DFT results

DFT (PBE) predicts that Ga$_{5}$AlP$_{6}$ (P3m1, no. 156) (-1% uniaxial strain parallel to [1-100]) has a calculated smallest direct gap of 1.382 eV. DFT (PBEsol) gives CuInPCl (I2$_{1}$2$_{1}$2$_{1}$, no. 24) a calculated smallest direct gap of 0.411 eV. LDA (VWN) predicts that LaTaN$_{2}$O (Fmmm, no. 69) (+2% uniaxial strain parallel to [010]) has a calculated smallest direct gap of 0.666 eV. When unstrained LaTaN2O (alloy, Imma) is measured, the band gap is 2.0 eV (optical measurement). r2SCANh predicts that MgTe (F-43m, no. 216) has a calculated smallest direct gap of 3.624 eV. In experiments on it, the band gap is 3.4 eV (zincblende, direct, low temperature).